KAu (#225) by r²SCAN (remark: with spin-orbit coupling) -> energy above competing phases 119 meV/atom
Hf3V2O8 (P2/c) by r²SCAN -> density 8.36 g/cm³, energy above competing phases 69 meV/atom, cohesive energy 7.19 eV/atom
Au<sub>2</sub>O (#224), NSP calculation by r²SCAN+rVV10 -> volume 17 Å³ per atom
Mn<sub>3</sub>Fe<sub>3</sub>BAs<sub>2</sub> (#189) by r²SCAN -> formation energy -0.3 eV per atom
CaCoCrWSe<sub>6</sub> (#1) by r²SCAN -> density 6.11 g/cm³, energy above competing phases 91 meV/atom, cohesive energy 4.20 eV/atom, states at Fermi level 0.15 per eV per atom
Sn<sub>3</sub>Se<sub>5</sub> (#62) by r²SCAN+rVV10 -> density 5.61 g/cm³, energy above competing phases 31 meV/atom, cohesive energy 3.41 eV/atom, states at Fermi level 0.10 per eV per atom
SrPbAs<sub>2</sub> (#122) by r²SCAN+rVV10 -> density 5.89 g/cm³, energy above competing phases 306 meV/atom, cohesive energy 3.27 eV/atom
YCuTe<sub>2</sub> (01-12) (#156) by r²SCAN -> surface energy 0.3 J/m²
ScZnPS (#156) by HSE06 -> computed band gap 1.3 eV
TiNb<sub>2</sub>Fe<sub>4</sub>Al (#123) by GGA-PBEsol -> volume 13 Å³ per atom
hexagonal BN by r²SCAN+rVV10 -> shear modulus 101 GPa, Young's modulus 246 GPa; vs experiment: Young's modulus 35 GPa (hexagonal, ceramic, hot-pressed, perpendicular direction); BN (cubic (c-BN), F-43m): shear modulus 405 GPa
AgGaTe<sub>2</sub> (#122) by r²SCAN -> volume 31 Å³ per atom; vs experiment: volume 29.51 Å³/atom (diffraction)
Bi<sub>2</sub>IrO<sub>6</sub> (#149) by the learned potential PET-MAD, at its own relaxed structure and not DFT's -> volume in a learned potential, at its own relaxed structure 13.95 Å³ per atom, formation energy in a learned potential, at its own relaxed structures -1.009 eV per atom, energy above rivals in a learned potential, at its own relaxed structures 59 meV per atom
InTaF<sub>6</sub> (#148) by r²SCAN -> density 5.23 g/cm³, energy above competing phases -65 meV/atom, cohesive energy 5.06 eV/atom
Ga<sub>2</sub>RuO<sub>5</sub> (#12) by r²SCAN -> density 5.47 g/cm³, energy above competing phases 83 meV/atom, cohesive energy 4.94 eV/atom
BaMgTe<sub>2</sub> (102) (#62) by r²SCAN+rVV10 -> surface energy 0.6 J/m²